Computed values

In2GaSb3 (indium gallium antimonide) (P3m1, No. 156) by DFT (PBEsol) (remark: without LO-TO splitting) → maximum zone-center phonon frequency (no LO-TO splitting) 203 cm-1
CaMg5P4 (calcium magnesium phosphide) (P-3m1, No. 164) by vdW-DF3-opt2 (remark: without LO-TO splitting) → maximum zone-center phonon frequency (no LO-TO splitting) 343 cm-1
NaIrS2 (sodium iridium sulfide) (R-3m, No. 166) by DFT (PBEsol) (remark: without LO-TO splitting) → maximum zone-center phonon frequency (no LO-TO splitting) 343 cm-1
trigonal BaSi2 (P-3m1), -1.5% biaxial strain in the (10-10) plane by SevenNet-0 (machine-learned potential) (remark: without LO-TO splitting) → maximum zone-center phonon frequency (no LO-TO splitting) 270 cm-1; vs measured: BaSi2 (orthorhombic, Pnma): highest zone-centre phonon 486 cm⁻¹ (film, Raman microscopy)
TaSn2Se4Te2 (C2/m, No. 12) by rVV10 (remark: without LO-TO splitting) → maximum zone-center phonon frequency (no LO-TO splitting) 192 cm-1
MgCd3Hg2Te6 (magnesium cadmium mercury telluride) (P3m1, No. 156), +2.4% axial strain in the [1-100] direction by r2SCAN meta-GGA (remark: without LO-TO splitting) → maximum zone-center phonon frequency (no LO-TO splitting) 258 cm-1
Te (P3121), +1% uniaxial strain along [0001] by PBEsol+D3 (remark: doubtful: it relaxed to a cell whose proportions differ from the given one's by over 8%; without LO-TO splitting) → maximum zone-center phonon frequency (no LO-TO splitting) 126 cm-1; vs measured: unstrained Te (trigonal, P3121): highest zone-centre phonon 140 cm⁻¹ (300 K, Raman scattering)
AuCuIn2Te4 (I-42m) by WC (remark: without LO-TO splitting) → maximum zone-center phonon frequency (no LO-TO splitting) 177 cm-1
HfNb2Te6 (hafnium niobium telluride) (P-31m, No. 162) by rVV10 (remark: without LO-TO splitting) → maximum zone-center phonon frequency (no LO-TO splitting) 218 cm-1
4H-ZnS (P63mc), +6.75% shear strain between [1-100] and [11-20] by r2SCAN meta-GGA (remark: without LO-TO splitting) → maximum zone-center phonon frequency (no LO-TO splitting) 341 cm-1; vs measured: unstrained ZnS (F-43m): highest zone-centre phonon 276.9 cm⁻¹ (inelastic neutron scattering at room temperature)
SnMg2GeAs4 (I-4, No. 82), cell parameters taken from Cd2SnGeAs4 by PET-MAD-S 1.6 (machine-learned potential) (remark: without LO-TO splitting) → maximum zone-center phonon frequency (no LO-TO splitting) 290 cm-1
lanthanum tungsten nitride (Pmc21, No. 26) by PET-MAD-S 1.6 (machine-learned potential) (remark: without LO-TO splitting) → maximum zone-center phonon frequency (no LO-TO splitting) 928 cm-1